When hexagonal vanadium niobium carbide VNb2C (space group P63/mmc, #194) is calculated with GGA-PBEsol (remark: not the ground state), the E_f is -0.17 eV/atom.
We ran MACE-MPA-0 (machine-learned potential) on La3ScN (space group Pm-3m) and found that its compression modulus is 49 GPa.
When cubic hafnium germanide Hf3Ge (space group Pm-3n, #223) is calculated with PET-OMAD-S (machine-learned potential) (remark: without LO-TO splitting), the ω_max(Γ) is 201 cm^-1.
When rock-salt YSe is calculated with GGA-PBEsol (remark: doubtful), the electron-phonon coupling constant λ is 0.780.
We ran PET-OMAD-S+D3(BJ) (machine-learned potential) on 6H-SiC (space group P63mc, #186) (+1.6% isotropic strain within the (11-20) plane) and found that its atomic volume is 10.4 Å³/atom. As measured, unstrained SiC (6-layer polytype, P63mc) has a volume of 10.36 Å³/atom (diffraction).
We ran PET-OMAD-S (machine-learned potential) on tetragonal potassium palladium bromide K2PdBr4 (space group P4/mmm, #123) (remark: without LO-TO splitting) and found that its ω_max(Γ) is 256 cm^-1. Measurements on it find a highest zone-centre phonon of 254 cm⁻¹ (powder, far-infrared spectrum).
We ran WC on Cs2AgSbCl6 double perovskite (space group Fm-3m) (+3.6% biaxial strain in the (111) plane) and found that its atomic volume is 30.0 Å³/atom. When unstrained Cs2AgSbCl6 (Fm-3m) is measured, the volume is 30.32 Å³/atom (213 K, diffraction).
When L12 TaCo3 is calculated with GGA-PBEsol, the atomic volume is 11.5 Å³/atom. When TaCo3 (Pm-3m) is measured, the volume is 12.36 Å³/atom (diffraction).
When rhombohedral CuZnSTe (space group R3m, #160) is calculated with r²SCAN, the electronic density of states near the Fermi level (within about 0.2 eV) is 0.584 states/eV per atom and the ⟨v_F⟩ is 4.271 10⁵ m/s.
We ran r²SCAN on trigonal VNbCO (space group P3m1, #156) and found that its ρ_ph(300 K) in the ab plane is 21.72 micro-ohm cm, its phonon contribution to the c-axis resistivity at 300 K is 54.62 micro-ohm cm, its electron-phonon coupling constant λ is 0.304 and its mean free path l_e of conduction electrons at 300 K is 7.030 nm.
When zinc-blende GaP (space group F-43m, #216) (+2.4% isotropic strain within the (001) plane) is calculated with GGA-PBEsol, the effective mass of electrons is 0.31 m0. In experiments on GaP (F-43m), the electron mass is 0.25 m_e (n-type, cyclotron mass, B along [100], pulsed-field cyclotron resonance).
We ran GGA-PBEsol on CuRh (space group P-3m1) and found that its atomic volume is 12.7 Å³/atom.